Calculated properties

crystal	symmetry	case	observed	theory	remark	result
Ti8SnGeN4O2	Imm2, No. 44	-	-	DFT (r2SCAN)	-	volume 11.6 Å³/atom
Y2PtZn	P4/mmm, No. 123	-	-	WC	-	bulk modulus 92 GPa
inverse perovskite Ba3GeO	Pnma, No. 62	+3.6% shear strain between [001] and [100]	Ba3GeO (Pnma): optical gap 0.58 eV (at an unstated temperature, by diffuse reflectance, on a polycrystal)	SCAN+rVV10	-	calculated smallest direct gap 0.416 eV
InBPSb	P2221	-	-	optPBE-vdW	doubtful: it relaxed to a cell whose proportions differ from the given one's by over 8%	density of states within about 0.2 eV of the Fermi level 0.352 states/eV per atom
BaPbZr2O6	Amm2, No. 38	-	-	PBEsol0	-	calculated band gap 5.37 eV
Sn3Cl8	P21/c, No. 14	-	-	rVV10	-	shear modulus (Hill average) 8.49 GPa; Young's modulus (Hill average) 22.37 GPa; Poisson's ratio (Hill average) 0.317
La2SbSe	Fd-3m, No. 227	+2.4% biaxial strain in the (001) plane	-	PET-MAD-S 1.6 (machine-learned potential)	-	volume 33.0 Å³/atom
Pb2Cd2HgSe5	Cm, No. 8	-	-	hybrid DFT (HSE06)	-	mean distance from the Hg site to its 4 nearest neighbours 2.676 Å